Calculations on a neutral S vacancy (V(S)) in paraelectric antimony sulfide iodide (24-atom cell) with PBEsol+D3 yield a calculated largest energy gap near the Fermi level of 1.408 eV and a calculated occupied-unoccupied gap of 1.408 eV. When undoped SbSI (paraelectric orthorhombic Pnma) is measured, the band gap is 1.89 eV (single crystal, 300 K, optical absorption spectroscopy).